First-principles data

## GdInS2 (R-3m)
MS-B86bl results
calculated band gap: 1.00 eV

## TlCs2Cl3 (#71)
DFT-LDA results
calculated band gap: 3.78 eV

## stishovite (silicon dioxide) (#136)
GW (G₀W₀@HSE06) results
calculated band gap: 8.93 eV
expt.: optical gap = 8.75 eV (single crystal, 290 K, optical absorption threshold)

## Cr2MnSiSe6 (#146), +2% (0001) biaxial strain
HSE06 hybrid DFT results
calculated band gap: 0.79 eV

## Pd4Si (#129)
HSE06 hybrid DFT results
calculated band gap: 0.00 eV

## CdNi5As (#123)
PBEsol+DMFT results
calculated band gap: 0.00 eV

## CuAu7 (#69)
HSE12s results
calculated band gap: 0.00 eV

## C20H20AsF6O4S12 (#2), at p = 4 GPa
HSE06+D3(BJ) results
calculated band gap: 0.00 eV

## Be4CdS2Se3 (#44)
r²SCAN0 results
calculated band gap: 4.11 eV

## InGaSSe (R3m), +1.6% biaxial strain in the (0001) plane
DFT-LDA results
calculated band gap: 0.17 eV

## Ba2LaAcO4Br2 (Amm2), on the lattice of Ba2LaAcO4I2
r²SCAN+rVV10 results
calculated band gap: 3.48 eV

## MgPbSe2 (#8)
r2SCAN meta-GGA results
calculated band gap: 1.42 eV

## Ga2Cr5Ti (#115)
HSE06 hybrid DFT results
calculated band gap: 0.00 eV

## GeSc4STe6 (#164)
HSE06 hybrid DFT results
calculated band gap: 0.61 eV

## Al6K (#221)
r²SCAN+D3(BJ) results
calculated band gap: 0.00 eV

## ordered Ge2.5Si1.5C3 (#8)
GGA-PBEsol results
calculated band gap: 0.00 eV

## BiTi2Hf2Sb (#107)
GGA-PBEsol results
calculated band gap: 0.00 eV

## C8H8OS2 (P-1), +0.5% biaxial strain in the (001) plane
HSE06+D3(BJ) results
calculated band gap: 2.82 eV

## NbHfCS (#186)
DFT-LDA results
calculated band gap: 0.00 eV

## ThCs2Cl6 (#225)
DD-RSH-CAM results
calculated band gap: 8.65 eV

## SrCaAg2AsP (P-3m1)
HSE06 hybrid DFT results
calculated band gap: 0.59 eV

## Ge4RuP4 (P1), -0.75% uniaxial strain along [100]
B3LYP results
calculated band gap: 2.43 eV

## In2Ni3Te2 (#12), constrained to the Ni3Bi2Te2 lattice
PBEsol+DMFT results
calculated band gap: 0.00 eV

## In2S3 (indium sulphide) (#11)
DFT-LDA results
calculated band gap: 1.00 eV
expt.: In2S3 (β, I41/amd): band gap = 2.0 eV (direct)